Computed values

[DFT (PBEsol)] MgCd₂Te₃ (space group P3m1, trigonal): Voigt–Reuss–Hill shear modulus = 13.26 GPa, Young's modulus (Voigt–Reuss–Hill average) = 35.80 GPa, second-order elastic constant C11 = 61.63 GPa, second-order elastic constant C12 = 31.37 GPa, second-order elastic constant C13 = 27.15 GPa
[DFT (PBEsol)] ordered CdS₀.₅Te₀.₅ (space group R3m, rhombohedral) (remark: doubtful): Voigt–Reuss–Hill shear modulus = 14.28 GPa, Young's modulus (Voigt–Reuss–Hill average) = 39.01 GPa, second-order elastic constant C11 = 71.40 GPa, second-order elastic constant C12 = 38.73 GPa, second-order elastic constant C13 = 34.63 GPa, second-order elastic constant C33 = 79.51 GPa
[PET-OMAD-S+D3(BJ) (machine-learned potential)] Li2O (space group Fm-3m): Voigt–Reuss–Hill shear modulus = 79.24 GPa, Young's modulus (Voigt–Reuss–Hill average) = 185.3 GPa, second-order elastic constant C11 = 227.1 GPa, second-order elastic constant C12 = 26.45 GPa, second-order elastic constant C44 = 67.64 GPa, Hill-averaged Poisson ratio = 0.169; vs measured: Young's modulus 140 GPa (ceramic), C11 202 GPa (300 K, inelastic neutron scattering), C12 21.5 GPa (300 K, inelastic neutron scattering), C44 67 GPa
[PET-OMat-S (machine-learned potential)] Nb₄CrC₂N₃ (space group P-6m2, hexagonal): Voigt–Reuss–Hill shear modulus = 201.2 GPa, Young's modulus (Voigt–Reuss–Hill average) = 495.7 GPa, second-order elastic constant C11 = 547.6 GPa, second-order elastic constant C12 = 171.3 GPa, second-order elastic constant C13 = 159.8 GPa, second-order elastic constant C33 = 714.6 GPa